Computed values

- orthorhombic PtSi (#62), (010) face, 7.2 Å film: DFT-PBE average DOS within approximately ±0.2 eV of the Fermi level 0.375 states/eV per atom
- BiSbSeTe2 (C2/m), sheet, 1 layer: HSE06@PBE E_vac − E_CBM 4.2 eV
- alpha-WSi₂, (100) face, 8.1 Å film: PET-OMat-S (machine-learned potential) specific surface energy 2.6 J m-2
- TiWNi4 (C2/m), (100) surface, 3.9 Å film: DFT-PBEsol workfunction 5.0 eV
- In₆Se₃Te₂S (#8), freestanding sheet, 2 layers: r²SCAN+D4 calculated minimum vertical band gap 1.466 eV
- IrO₂ (#136), neutral missing Ir atom, 24-atom cell: DFT-PBE average DOS within approximately ±0.4 eV of the Fermi level 0.543 states/eV per atom
- PtCu₃Al₆ (#156), neutral Al on the Cu site (site 2 of 3), 30-atom cell: DFT-r2SCAN mean radial displacement of the defect's first coordination shell (positive outward) 0.047 Å, displacement d_max of the most displaced host atom 0.153 Å
- Na₃AsSe₄ (#114), (100) face, 18.6 Å film: DFT-PBE ionization potential 5.5 eV
- ZrTaN₂ (#12), (010) face, 4.6 Å film: DFT-PBEsol mean nearest-neighbour (NN) spacing 2.064 Å, vertical distance between the film's topmost and bottommost nuclei 3.007 Å, minimum atomic pair distance r_min 1.985 Å
- Sn₂CGe (#160), In incorporated on the Sn sublattice (3-fold site), 1 in 14: rev-vdW-DF2 average DOS within approximately ±0.4 eV of the Fermi level 0.179 states/eV per atom
- B1 GeC: DFT-PBE compression modulus 176 GPa
- antiferrodistortive SrTiO₃, (100) face, 5.6 Å film: DFT-r2SCAN ionization potential 5.7 eV [experimental value: SrTiO3 (cubic perovskite, Pm-3m): ionisation energy 7.5 eV ((001) face, photoelectron spectroscopy)]
- BN (P-6m2), C substituting for N (site 2 of 2), 1 in 18: r²SCAN+rVV10 (remark: doubtful: it includes the strain energy of another functional's geometry) substitution energy 4.5 eV
- NaTaO₃ (#161): DFT-PBEsol formation energy per atom -2.7 eV atom⁻¹ [experimental value: NaTaO3 (orthorhombic perovskite, Pnma): formation enthalpy -1378 kJ/mol (powder, 298 K, oxide melt solution calorimetry with thermochemical cycle)]
- ordered Sn₀.₂₅Si₀.₇₅ (#156), (112̄0) face, 6.1 Å film, hydrogen-capped: HSE03 calculated energy band gap 2.5 eV
- InGaAsSb (P3m1), P substituting for As, 1 in 9: DFT (LDA) average DOS within approximately ±0.4 eV of the Fermi level 0.147 states/eV per atom